DFT results

| Compound | Symmetry | Functional | Remark | Result | observed |
|---|---|---|---|---|---|
| NaOH | #14 | DFT (r2SCAN) | - | mean atomic volume 9.8 Å3/atom | NaOH (P21/m): volume 10.98 Å³/atom (diffraction) |
| SrSO3 | #160 | r²SCAN+rVV10 | - | magnetic moment 0.00 μB per atom | - |
| TlInP2Se6 | P-1 | DFT (r2SCAN) | - | ρ 5.03 g cm⁻³; ΔE vs. competing phases -11 meV per atom; cohesion energy 3.02 eV atom⁻¹ | - |
| WNF3 | Imm2 | r²SCAN+U+rVV10 | - | calculated smallest direct gap 2.83 eV | - |
| BeCoSiO4 | #24 | DFT (r2SCAN) | - | maximum local magnetic moment 2.46 μ_B; μ_0M 0.00 T; energy change from FM to the most stable non-FM ordering -2 meV per magnetic atom | - |
| CoCr2O7 | #63 | r²SCAN+U | the magnetic order is undecided | magnetic moment 0.00 μB per atom | - |
| Hf3NiRh2As3 | #156 | DFT (r2SCAN) | - | calculated band gap 0.00 eV | - |
| BeCo2O4 | #227 | DFT (r2SCAN) | - | incompressibility 247 GPa | - |
| ReN2 | #14 | DFT (r2SCAN) | the crystal is unstable | negative of the reaction energy for O2 uptake 7.48 eV per molecule | - |
| LiMn2SnN | #123 | DFT (r2SCAN) | - | calculated band gap 0.00 eV | - |
| CsNa3Th2F12 | #146 | DFT (r2SCAN) | - | incompressibility 22 GPa | - |
| TlSe | #194 | r²SCAN+rVV10 | - | mean atomic volume 26.8 Å3/atom | TlSe (I4/mcm): volume 28.02 Å³/atom (diffraction) |
| Li4Ag3Ge | Pmmn | DFT (r2SCAN) | - | ρ 5.67 g cm⁻³; ΔE vs. competing phases 54 meV per atom; cohesion energy 2.54 eV atom⁻¹; DOS(E_F) 0.27 per eV per atom | - |
| FeH2B2O5 | Cm | r²SCAN+U | - | calculated smallest direct gap 3.42 eV | - |
| YbNi4In | F-43m | DFT (r2SCAN) | - | mean atomic volume 14.0 Å3/atom | - |
| rock-salt ZrC | #225 | derived from r²SCAN and from the RPA on formation and cohesion (on PBE's orbitals) | - | RPA correction to the formation energy -0.01 eV atom⁻¹ | - |
| K3AsO4 | #121 | hybrid DFT (HSE06) | - | mean atomic volume 19.0 Å3/atom | K3AsO4 (Cccm): volume 15.93 Å³/atom (diffraction) |
| simple cubic Ge | #221 | DFT (PBE) | - | magnetic moment 0.00 μB per atom | - |
| NaMn3O4 | #12 | DFT (r2SCAN) | - | ρ 4.82 g cm⁻³; ΔE vs. competing phases 51 meV per atom; cohesion energy 4.70 eV atom⁻¹; DOS(E_F) 0.42 per eV per atom | - |
| La2AuNBr2 | #72 | DFT (r2SCAN) | - | calculated band gap 0.57 eV | - |
| Gd3CrS6 | #12 | DFT (PBE) | - | ρ 5.53 g cm⁻³; ΔE vs. competing phases 51 meV per atom; cohesion energy 5.06 eV atom⁻¹ | - |
| MnV2O6 | C2 | r²SCAN+U | - | ρ 2.00 g cm⁻³; ΔE vs. competing phases 80 meV per atom | - |
| BaVO3 | #99 | r²SCAN+U | - | E_form -2.86 eV atom⁻¹ | - |
| VPS3 | C2/m | r²SCAN+rVV10 | - | mean atomic volume 19.3 Å3/atom | - |
| As2SeS2 | #8 | hybrid DFT (HSE06) | - | calculated smallest direct gap 2.26 eV | - |
| Si7C4N4 | #156 | hybrid DFT (HSE06) | - | calculated smallest direct gap 4.62 eV | - |
| Be2PN3 | C2221 | DFT (r2SCAN) | - | E_form -1.16 eV atom⁻¹ | - |
| Rb2CuCl6 | #15 | DFT (r2SCAN) | - | E_form -1.25 eV atom⁻¹ | - |
| B2CN2 | #160 | DFT (r2SCAN) | - | mean atomic volume 5.8 Å3/atom | - |
| Y2FeGa6 | Fm-3m | DFT (PBE) | - | ρ 6.56 g cm⁻³; ΔE vs. competing phases 15 meV per atom; cohesion energy 3.73 eV atom⁻¹; DOS(E_F) 0.52 per eV per atom | - |
| cubic Laves phase ZrNi2 | - | DFT (PBE) | - | incompressibility 167 GPa | - |
| defect chalcopyrite ZnIn2Te4 | - | r²SCAN+rVV10 | - | ρ 5.72 g cm⁻³; ΔE vs. competing phases -17 meV per atom; cohesion energy 2.90 eV atom⁻¹ | density 5.83 g/cm³ (defect chalcopyrite) |